Task: estimate the DFT (PBEsol) result for VMnAs (P4/nmm) (+0.75% biaxial strain in the (100) plane).
Answer: length of lattice vector c 6.405 Å
Experiment gives unstrained VMnAs (P4/nmm) a = 3.722, c = 6.483 Å (diffraction).

Q: What does PBE+D3(BJ) give for AuBr (gold monobromide) (#138) (uniaxial strain ε = -3% along [100])?
A: The length of lattice vector c is 12.46 Å, the density is 8.463 g/cm^3, the ⟨dNN⟩ is 2.489 Å, the distance from bromine to the closest atom in its first coordination shell is 2.489 Å, the maximum distance from Br to its first-shell neighbors is 2.489 Å and the ⟨ε⊥⟩ is 1.258 %.
Measurements on unstrained AuBr (P42/ncm) find a = 4.296, c = 12.146 Å (diffraction). Measurements on unstrained AuBr (phase not stated) find a density of 7.9 g/cm³.

Q: What does DFT (PBEsol) give for MoRu (P-6m2) (-2% uniaxial strain along [11-20])?
A: The length of lattice vector c is 4.415 Å, the density is 11.52 g/cm^3, the ⟨dNN⟩ is 2.685 Å, the distance from molybdenum to the closest atom in its first coordination shell is 2.685 Å, the maximum distance from Mo to its first-shell neighbors is 2.746 Å and the ⟨ε⊥⟩ is 0.628 %.

Q: What does DFT (r2SCAN) give for WTiC (#156) (+1% biaxial strain parallel to (10-10))?
A: The length of lattice vector c is 4.869 Å, the density is 10.63 g/cm^3, the ⟨dNN⟩ is 2.118 Å, the distance from titanium to the closest atom in its first coordination shell is 2.111 Å, the maximum distance from Ti to its first-shell neighbors is 2.127 Å and the strain along the (10-10) plane normal is -0.698 %.

Task: estimate the DFT (PBEsol) result for V2Al5 (P4/mbm) (+0.5% uniaxial strain along [100]).
Answer: length of lattice vector c 2.694 Å, density 3.622 g/cm^3, ⟨dNN⟩ 2.668 Å, distance from aluminum to the closest atom in its first coordination shell 2.646 Å, maximum distance from Al to its first-shell neighbors 2.932 Å and ⟨ε⊥⟩ -0.088 %

Task: estimate the DFT (PBEsol) result for BiLi4Ag2Sb (#129) (uniaxial strain ε = -1% along [100]).
Answer: length of lattice vector c 15.20 Å, density 6.747 g/cm^3, ⟨dNN⟩ 2.853 Å, distance from bismuth to the closest atom in its first coordination shell 2.898 Å, maximum distance from Bi to its first-shell neighbors 3.050 Å and ⟨ε⊥⟩ 0.325 %

Q: What does DFT (PBEsol) give for MgCs4As2Cl12 (#166) (+0.5% biaxial strain parallel to (10-10))?
A: The length of lattice vector c is 35.70 Å, the density is 3.413 g/cm^3, the ⟨dNN⟩ is 2.650 Å, the distance from arsenic to the closest atom in its first coordination shell is 2.323 Å, the maximum distance from As to its first-shell neighbors is 2.324 Å and the strain along the (10-10) plane normal is -0.302 %.

Task: estimate the DFT (r2SCAN) result for Al2ScYO6 (#164) (-2.4% biaxial strain parallel to (10-10)).
Answer: length of lattice vector c 11.21 Å, density 4.370 g/cm^3, ⟨dNN⟩ 1.893 Å, distance from yttrium to the closest atom in its first coordination shell 2.203 Å, maximum distance from Y to its first-shell neighbors 2.219 Å and strain along the (10-10) plane normal 2.439 %

Task: estimate the DFT (PBEsol) result for PbNiCu2S4 (#82) (uniaxial strain ε = +1.6% along [001]) (remark: doubtful).
Answer: length of lattice vector c 10.57 Å

Q: What does DFT (PBEsol) give for BaMn2Bi2 (I4/mmm) (+2.4% biaxial strain in the (100) plane)?
A: The length of lattice vector c is 14.49 Å, the density is 7.857 g/cm^3, the ⟨dNN⟩ is 2.947 Å, the distance from manganese to the closest atom in its first coordination shell is 2.765 Å, the maximum distance from Mn to its first-shell neighbors is 3.117 Å and the strain along the (100) plane normal is -1.634 %.
In the lab, unstrained BaMn2Bi2 (ThCr2Si2-type tetragonal, I4/mmm) shows a = 4.49, c = 14.687 Å (300 K, powder XRD).

Q: What does DFT (PBE) give for Ga3N2As (I-4m2) (-3% biaxial strain in the (100) plane)?
A: The length of lattice vector c is 14.31 Å, the density is 5.935 g/cm^3, the ⟨dNN⟩ is 2.061 Å, the distance from gallium to the closest atom in its first coordination shell is 1.979 Å, the maximum distance from Ga to its first-shell neighbors is 2.046 Å and the strain along the (100) plane normal is 2.291 %.

Q: What does DFT (PBEsol) give for GaInLa (#187) (+0.75% biaxial strain parallel to (10-10))?
A: The length of lattice vector c is 4.410 Å, the density is 6.890 g/cm^3, the ⟨dNN⟩ is 2.866 Å, the distance from indium to the closest atom in its first coordination shell is 2.602 Å, the maximum distance from In to its first-shell neighbors is 2.612 Å and the strain along the (10-10) plane normal is -0.408 %.

Task: estimate the DFT (PBEsol) result for CuCrTe2 (P-4m2) (+2% uniaxial strain along [100]).
Answer: length of lattice vector c 5.749 Å, density 5.893 g/cm^3, ⟨dNN⟩ 2.559 Å, distance from chromium to the closest atom in its first coordination shell 2.594 Å, maximum distance from Cr to its first-shell neighbors 2.596 Å and ⟨ε⊥⟩ -0.829 %

Q: What does DFT (PBE) give for ZnCdSeTe (#160) (-2.4% biaxial strain parallel to (10-10))?
A: The length of lattice vector c is 20.85 Å, the density is 5.576 g/cm^3, the ⟨dNN⟩ is 2.552 Å, the distance from selenium to the closest atom in its first coordination shell is 2.452 Å, the maximum distance from Se to its first-shell neighbors is 2.667 Å and the strain along the (10-10) plane normal is 2.150 %.

Task: estimate the DFT (PBEsol) result for SnBaGe3O9 (#188) (+2.4% biaxial strain parallel to (10-10)).
Answer: length of lattice vector c 10.58 Å, density 4.671 g/cm^3, ⟨dNN⟩ 1.851 Å, distance from barium to the closest atom in its first coordination shell 2.778 Å, maximum distance from Ba to its first-shell neighbors 2.847 Å and strain along the (10-10) plane normal -2.308 %
When unstrained SnBaGe3O9 (P-6c2) is measured, a = 6.894, c = 10.233 Å (diffraction).

Q: What does DFT (PBE) give for NbTiSr2O6 (#123) (uniaxial strain ε = -1.6% along [100])?
A: The length of lattice vector c is 8.036 Å, the density is 5.370 g/cm^3, the ⟨dNN⟩ is 2.136 Å, the distance from titanium to the closest atom in its first coordination shell is 1.972 Å, the maximum distance from Ti to its first-shell neighbors is 2.011 Å and the ⟨ε⊥⟩ is 0.358 %.

Q: What does DFT (r2SCAN) give for LiZnSb (P4/nmm) (+0.5% biaxial strain in the (100) plane)?
A: The length of lattice vector c is 6.875 Å, the density is 5.105 g/cm^3, the ⟨dNN⟩ is 2.785 Å, the distance from antimony to the closest atom in its first coordination shell is 2.744 Å and the maximum distance from Sb to its first-shell neighbors is 3.083 Å.
Measurements on unstrained LiZnSb (GaGeLi type, P63mc) find a density of 5.222 g/cm³.

Q: What does DFT (PBE) give for NbTaC2 (#187) (uniaxial strain ε = +3% along [11-20])?
A: The length of lattice vector c is 4.432 Å, the density is 9.350 g/cm^3, the ⟨dNN⟩ is 2.139 Å, the distance from niobium to the closest atom in its first coordination shell is 2.140 Å, the maximum distance from Nb to its first-shell neighbors is 2.216 Å and the ⟨ε⊥⟩ is -1.367 %.

Q: What does DFT (PBEsol) give for Sn2Si3Ge5 (#119) (+3% biaxial strain parallel to (100))?
A: The length of lattice vector c is 29.69 Å, the density is 4.570 g/cm^3, the ⟨dNN⟩ is 2.503 Å, the distance from tin to the closest atom in its first coordination shell is 2.626 Å, the maximum distance from Sn to its first-shell neighbors is 2.646 Å and the strain along the (100) plane normal is -1.959 %.

Q: What does DFT (LDA) give for MgTl3 (#194) (uniaxial strain ε = +3% along [11-20])?
A: The length of lattice vector c is 5.343 Å, the density is 10.49 g/cm^3, the ⟨dNN⟩ is 3.243 Å, the distance from magnesium to the closest atom in its first coordination shell is 3.242 Å, the maximum distance from Mg to its first-shell neighbors is 3.401 Å and the ⟨ε⊥⟩ is -1.394 %.

Q: What does DFT (PBE) give for rutile germanium oxide (#136) (uniaxial strain ε = -1.6% along [100])?
A: The length of lattice vector c is 2.913 Å, the density is 5.972 g/cm^3, the ⟨dNN⟩ is 1.901 Å, the distance from germanium to the closest atom in its first coordination shell is 1.901 Å, the maximum distance from Ge to its first-shell neighbors is 1.940 Å and the ⟨ε⊥⟩ is 0.486 %.
When unstrained GeO2 (rutile, P42/mnm) is measured, a = 4.395, c = 2.859 Å. When unstrained GeO2 (tetragonal, P42/mnm) is measured, the density is 6.239 g/cm³ (298 K).

Q: What does DFT (PBE) give for beta-trisilicon tetranitride (+2% biaxial strain parallel to (10-10))?
A: The length of lattice vector c is 2.984 Å, the density is 3.055 g/cm^3, the ⟨dNN⟩ is 1.752 Å, the distance from silicon to the closest atom in its first coordination shell is 1.745 Å, the maximum distance from Si to its first-shell neighbors is 1.773 Å and the strain along the (10-10) plane normal is -1.415 %.
Experiment gives unstrained Si3N4 (β (hP14), P63/m) a = 7.608, c = 2.911 Å. Experiment gives unstrained Si3N4 (β, P63/m) a density of 3170 kg/m³.

Q: What does DFT (PBEsol) give for Cu2ZnO4 (I41/amd) (-1.5% biaxial strain in the (100) plane)?
A: The length of lattice vector c is 10.23 Å, the density is 5.711 g/cm^3, the ⟨dNN⟩ is 1.852 Å, the distance from copper to the closest atom in its first coordination shell is 1.832 Å, the maximum distance from Cu to its first-shell neighbors is 1.838 Å and the strain along the (100) plane normal is 0.808 %.

Q: What does DFT (PBEsol) give for Zn2MgO3 (#119) (+1% biaxial strain parallel to (100))?
A: The length of lattice vector c is 13.66 Å, the density is 4.693 g/cm^3, the ⟨dNN⟩ is 1.978 Å, the distance from zinc to the closest atom in its first coordination shell is 1.982 Å, the maximum distance from Zn to its first-shell neighbors is 1.988 Å and the strain along the (100) plane normal is -0.901 %.